First-principles data

Formula  Space group  Theory  Computed band gap E_g [eV]  experiment
TiHf₂O₆  P4₂/mnm, No. 136  hybrid DFT (HSE06)  4.31  -
LaInO3  Ibca  hybrid DFT (HSE06)  3.13  -
IrCo  P6̄m2, No. 187  DFT (r2SCAN)  0.00  -
HfSe₂Cl₂  C2/m, No. 12  HSE06+D3  1.43  -
In3AsSe3  Pmm2  hybrid DFT (HSE06)  1.00  -
WY₆O₁₂  R3̄, No. 148  DD-r2SCANH with spin-orbit coupling  5.37  -
Cr₇Mg₁₆N₂₄Te  Pm, No. 6  DFT (r2SCAN)  0.00  -
MgGeAs2  I-42d  HSEsol  1.58  -
UGdTe₆  Amm2, No. 38  hybrid DFT (HSE06)  0.00  -
Rb₄BiSbI₁₀O₃₀  C2, No. 5  r2SCANh  4.00  -
Rb2TiBr4F2  I4/mmm  HSE06+D3  2.71  -
Sc₂YN₃  P3̄m1, No. 164  r2SCANh  0.91  -
CuPt-ordered Ga2AsP  R3m  hybrid DFT (HSE06)  1.81  Ga2AsP (alloy, F-43m): band gap = 2.0 eV (300 K)
WV₇La₈O₃₂  P1, No. 1  hybrid DFT (HSE06)  2.49  -
Ge₂As₂Se₅  P3̄m1, No. 164  hybrid DFT (HSE06)  0.74  -
Ti₁₅CrBi₁₆O₅₆  P1̄, No. 2  hybrid DFT (HSE06)  1.96  -
tau-Co₂₀Ti₃B₆  -  DFT (r2SCAN)  0.00  -
Bi₂Ca₂Se₅  P3̄m1, No. 164  hybrid DFT (HSE06)  1.44  -
zircon-type yttrium vanadate  -  hybrid DFT (HSE06)  4.59  optical gap = 3.7 eV (powder, 295 K, inflection point of the photoluminescence excitation edge)
Zr₃ON  R3̄, No. 148  DFT (r2SCAN)  0.00  -
Al₁₁AgMg₁₇  Cm, No. 8  DFT (r2SCAN)  0.00  -
CaAg8Zn15Al8O32  I-4  r2SCANh  1.72  -
Zn₈Cu₁₆Ge₇SiS₃₂  P4̄2m, No. 111  r2SCANh  1.60  -
In₂La₃  Immm, No. 71  DFT (r2SCAN)  0.00  -
Cd₂Cs₂Te₂S  C2/m, No. 12  DD-r2SCANH with spin-orbit coupling  2.97  -
BaSiO3  P21/c  hybrid DFT (HSE06)  6.49  -
PaSr₂O₄  Pbam, No. 55  hybrid DFT (HSE06)  1.20  -
GaBiS₃  Ama2, No. 40  HSE06+D3  2.42  -
SnSi₁₅S₃₂  I4̄, No. 82  DD-RSH-CAM with spin-orbit coupling  4.68  -
SnGaNi  I4/mmm, No. 139  DFT (r2SCAN)  0.00  -
CuCsSe₄  P2₁2₁2₁, No. 19  hybrid DFT (HSE06)  1.90  -
MnTi₇O₄₀S₈  P1, No. 1  hybrid DFT (HSE06)  3.06  -